| compound | space group | lab value | theory | volume [Å^3/atom] |
|---|---|---|---|---|
| Nb4AlC3 MAX phase | - | - | MS2 | 12.9 |
| osbornite (TiN) | - | volume = 9.49 Å³/atom (diffraction) | r²SCAN | 9.5 |
| Sc5Sn3 | P6_3/mcm, no. 193 | volume = 22.85 Å³/atom (diffraction) | r2SCAN+rVV10 | 23.2 |
| seligmannite (PbCuAsS3) | - | volume = 22.44 Å³/atom (diffraction) | vdW-DF3-opt2 | 22.4 |
| H3PO4 | P21/c | volume = 9.12 Å³/atom (295 K, diffraction) | PBE0 | 11.1 |
| BaMnO3 | P6_3mc, no. 186 | BaMnO3 (P63/mmc): volume = 13.03 Å³/atom (diffraction) | r2SCANh | 13.6 |
| defect chalcopyrite ZnGa2S4 | I-4 | - | rVV10 | 21.4 |
| EuZnGeS4 | Fddd, no. 70 | volume = 23.04 Å³/atom (296 K, diffraction) | PBE | 23.1 |
| D019 YAl3 | - | - | LAK | 19.9 |
| Pd(IO3)2 | Pbca, no. 61 | volume = 14.76 Å³/atom (293 K, diffraction) | PBE+D3 | 14.8 |
| Cs2AgBiBr6 | Fm-3m | - | revPBE+D3 | 36.7 |
| rutile TiO2 | P4_2/mnm, no. 136 | volume = 10.41 Å³/atom (diffraction) | PET-OMATPES (a learned potential that was trained on r2SCAN), at its own relaxed structure and not DFT's | 10.4 |